DFT results

PBE0 gives orthorhombic Mg2ZnCdSn2O8 (space group Imm2) (remark: without LO-TO splitting) a highest zone-center phonon of 701 cm-1.
DFT (r2SCAN) predicts that monoclinic Lu3ScC2F4 (space group Cm) has a lattice constant b of 3.413 Å, a lattice constant c of 5.905 Å, a density of 7.516 g/cm³, a mean distance to the nearest neighbour of 2.284 Å and a β of the conventional cell of 97.65 °.
MACE-MPA-0 (machine-learned potential) predicts that Hg5MgSe2Te4 (space group P3m1) has a shear modulus (Hill average) of 13.73 GPa, a Young's modulus (Hill average) of 36.60 GPa, an elastic constant C11 of 60.62 GPa, an elastic constant C12 of 28.40 GPa, an elastic constant C13 of 21.93 GPa and an elastic constant C33 of 62.64 GPa.
r2SCAN+rVV10 gives trigonal Sn2PtSSe5 (space group P3m1) (P = 2 GPa) a change in volume of -5.402 %.
DFT (r2SCAN) gives tetragonal intermetallic Au2Nb3 (space group I4/mmm) (P = 3 GPa) a volume of 18 Å³/atom. In experiments on Au2Nb3 (I4/mmm) at ambient pressure, the volume is 17.34 Å³/atom (diffraction).
PET-MAD-S 1.6 (machine-learned potential) predicts that monoclinic calcium metatantalate (space group C2/m) has a shear modulus (Hill average) of 52.16 GPa, a Young's modulus (Hill average) of 134.0 GPa, a highest zone-centre vibration of the computed cell of 845.2 cm⁻¹, a Poisson's ratio (Hill average) of 0.284, a longitudinal speed of sound in a polycrystal of 5.081 km/s and a transverse speed of sound in a polycrystal of 2.790 km/s.
DFT (r2SCAN) gives Ga2SeI4 (space group I4/mmm) a formation energy of -0.2 eV/atom.
PET-OMat-S+D3(BJ) (machine-learned potential) gives trigonal magnesium mercury zinc telluride (Mg3HgZn2Te6) (space group P3m1) (remark: without LO-TO splitting) a highest zone-center phonon of 287 cm-1.
HISS+SOC gives tetragonal Cd4SSe2Te (space group I-42m) a computed band gap of 1.8 eV.
TASK gives Ca2CdZn3Se6 (space group P3m1) an electron effective mass of 0.23 m_e.
PET-MAD-S 1.6 (machine-learned potential) predicts that orthorhombic intermetallic TaPt5 (space group Cmmm) (remark: without LO-TO splitting) has a highest zone-center phonon of 173 cm-1.
hybrid DFT (HSE06) gives monoclinic InAl3P2Sb2 (space group Cm) (ε_biax = +2% in the (001) plane, all other strains zero) a computed band gap of 1.6 eV.
MS-B86bl predicts that tetragonal intermetallic Ru2CuAl (space group P4mm) (using the Ag2CuAl cell parameters) has a density of states within about 0.2 eV of the Fermi level of 0.437 states/eV per atom and a mean Fermi velocity of 2.157 10⁵ m/s.
MS0 gives trigonal CdZn5S4Se2 (space group P3m1) (remark: doubtful: the cell isn't fully relaxed) a volume of 22 Å³/atom.
PET-OMAD-S (machine-learned potential) gives orthorhombic intermetallic Sr3Zn4 (space group Immm) a volume of 28 Å³/atom.
PBEsol+DMFT gives tetragonal intermetallic V2CuAl (space group I4/mmm) a largest lasting moment of a d shell in the paramagnet of 0.323 μB, a largest instantaneous moment of a d shell of 1.925 μB and a mass enhancement of the quasiparticles of 1.386.